First-principles data

Task: estimate the PBEsol result for KNi$_{2}$Se$_{2}$ (space group I4/mmm).
Answer: bulk modulus K 46 GPa

Task: estimate the PBEsol result for CoAu3In3Sn (space group Pmm2) (spins ferromagnetic).
Answer: net magnetic moment μ 0.09 μB/atom

Q: What does r²SCAN+D3(BJ) give for C2H6Cl2SO (space group P21) (at 2 GPa) (remark: without LO-TO splitting)?
A: The highest Γ-point phonon frequency is 3202 cm⁻¹.

Task: estimate the PET-OMAD-S+D3(BJ) (machine-learned potential) result for C$_{6}$H$_{10}$N$_{22}$O$_{4}$ (space group P$\bar{1}$) (3 GPa) (remark: without LO-TO splitting).
Answer: highest Γ-point phonon frequency 3405 cm⁻¹
Measurements on C6H10N22O4 (P-1) at ambient pressure find a highest zone-centre phonon of 3417 cm⁻¹ (infrared).

Q: What does optB88-vdW give for LaAuO2 (space group Pnnm) (+1.5% biaxial strain in the (010) plane, other dimensions held)?
A: The electron band mass is 0.47 m0.

Q: What does r2SCAN give for Zr$_{5}$Mn$_{3}$ (space group P4/mmm) (in the unit cell of Ta$_{5}$Mn$_{3}$)?
A: The density of electronic states g(E) within roughly 0.2 eV on either side of the Fermi level is 0.768 states/eV per atom.

Q: What does r2SCAN give for Mn$_{5}$V$_{3}$ (space group Cmmm) (remark: doubtful)?
A: The density of electronic states g(E) within roughly 0.2 eV on either side of the Fermi level is 0.249 states/eV per atom, the spin polarization around the Fermi energy is 70.83 % and the maximum local spin moment is 3.662 Bohr magnetons.

Q: What does WC give for CsBi4Te6 (space group C2/m)?
A: The calculated minimum direct band gap is 0.410 eV.
In experiments on it, the band gap is 0.1 eV (approximate value).

Task: estimate the HISS result for CoAg7 (space group I4/mmm).
Answer: calculated band gap 0.00 eV

Task: estimate the PET-OMat-S (machine-learned potential) result for YPd$_{5}$Ge$_{2}$ (space group Immm).
Answer: lowest zone-center optical phonon frequency (negative if imaginary) 48.53 cm⁻¹

Task: estimate the PET-OMat-S (machine-learned potential) result for Y$_{8}$C$_{2}$BiAs$_{3}$ (space group Amm2).
Answer: lowest zone-center optical phonon frequency (negative if imaginary) -44.34 cm⁻¹

Task: estimate the OFR2 result for Cd$_{3}$Be$_{2}$STe$_{4}$ (space group Cm) (remark: doubtful).
Answer: hole effective mass (harmonic mean over directions) 0.308 m0

Q: What does r2SCAN give for Ti$_{2}$BN (space group Cmcm) (+3% [010] uniaxial strain, lateral dimensions fixed)?
A: The density of electronic states g(E) within roughly 0.2 eV on either side of the Fermi level is 0.369 states/eV per atom, the strain energy E$_{s}$ is 10.20 meV atom⁻¹ and the σ$_{uniaxial}$ (tensile > 0) is 10.65 GPa.

Task: estimate the PBEsol result for InB$_{3}$N$_{4}$ (space group Cm).
Answer: calculated minimum direct band gap 0.651 eV

Task: estimate the PBEsol result for Ca$_{2}$OsBiO$_{6}$ (space group R$\bar{3}$) (-2% (0001) biaxial strain).
Answer: optical reflectance for 589 nm light 21.95 %, refractive index at 589 nm 2.623, extinction coefficient at 589 nm 0.563, refractive index at 193 nm 1.900 and extinction coefficient at 193 nm 1.214

Task: estimate the rMGGAC result for Hf$_{2}$IrSi$_{2}$ (space group C2/m).
Answer: density of electronic states g(E) within roughly 0.2 eV on either side of the Fermi level 0.409 states/eV per atom

Task: estimate the r2SCAN result for Zr3Ir2Cu (space group Cmmm) (-3% uniaxial strain along [001]).
Answer: calculated band gap 0.00 eV

Q: What does WC give for GaSb (space group P2/m)?
A: The calculated band gap is 0.00 eV.
As measured, GaSb (cubic, F-43m) has a band gap of 0.7 eV (300 K).

Task: estimate the PET-OMAD-S (machine-learned potential) result for LiBa$_{2}$PtO$_{6}$ (space group P4/mmm) (P4/mmm ordered phase, 33% dissimilar pairs).
Answer: atomic volume 13.2 Å3/atom

Q: What does r2SCAN give for LiBa$_{2}$AuAs$_{2}$ (space group P$\bar{6}$m2)?
A: The atomic volume is 27.6 Å3/atom.

Q: What does PET-OMat-S (machine-learned potential) give for filled β-cristobalite-type CsTaN$_{2}$?
A: The lowest zone-center optical phonon frequency (negative if imaginary) is -91.14 cm⁻¹.

Q: What does SevenNet-l3i5 (machine-learned potential) give for FePt6Hg (space group P4/mmm) (remark: without LO-TO splitting)?
A: The highest Γ-point phonon frequency is 201 cm⁻¹.

Q: What does PBEsol give for HfMnIr (space group Imma)?
A: The net magnetic moment μ is 0.00 μB/atom.

Q: What does vdW-DF-cx give for NbSiC$_{2}$ (space group R3m)?
A: The density of electronic states g(E) within roughly 0.2 eV on either side of the Fermi level is 0.474 states/eV per atom and the average Fermi velocity is 3.290 10⁵ m/s.

Q: What does optB86b-vdW give for V$_{3}$Cr$_{5}$ (space group P4/mmm) (-1% (110) biaxial strain)?
A: The density of electronic states g(E) within roughly 0.2 eV on either side of the Fermi level is 0.624 states/eV per atom.

Q: What does r2SCAN give for MgGeAl$_{2}$In$_{2}$Se$_{8}$ (space group Cm) (in the unit cell of MgGeAl$_{2}$In$_{2}$S$_{8}$)?
A: The density of electronic states g(E) within roughly 0.4 eV on either side of the Fermi level is 0.105 states/eV per atom.

Q: What does DD-RSH-CAM give for chalcopyrite MgGeP$_{2}$?
A: The calculated minimum direct band gap is 2.112 eV.
Experiment gives MgGeP2 (sphalerite, F-43m) a band gap of 2.0 eV.

Q: What does rVV10 give for C$_{2}$N$_{2}$Te$_{3}$ (space group Pnma) (0.5 GPa)?
A: The atomic volume is 24.7 Å3/atom.

Task: estimate the HSEsol result for ScAgNiGa (space group P63mc).
Answer: density of electronic states g(E) within roughly 0.2 eV on either side of the Fermi level 0.367 states/eV per atom

Q: What does HSE06 give for InGa3PSb3 (space group Amm2) (+1.5% biaxial strain in the (100) plane) (remark: doubtful)?
A: The extinction coefficient at 589 nm is 0.977.

Task: estimate the HSE06+D3 result for 1T-HfSe2 (space group P-3m1).
Answer: lattice parameter a 3.736 Å, c-axis lattice parameter 6.332 Å, ρ 7.301 g/cc, average distance from each atom to its closest neighbor 2.660 Å, shortest Se–neighbor distance in the first coordination shell 2.660 Å and distance from selenium to the furthest atom in its first coordination sphere 2.660 Å
When it is measured, a = 3.75, c = 6.16 Å (X-ray diffraction) and the density is 7.46 g/cm³.

Task: estimate the CHGNet 0.3.0 (machine-learned potential) result for 8H-SiC (biaxially strained by -2.4% in the (11$\bar{2}$0) plane, cell otherwise fixed).
Answer: strain energy E$_{s}$ 18.19 meV atom⁻¹ and average in-plane stress (tensile positive) -11.89 GPa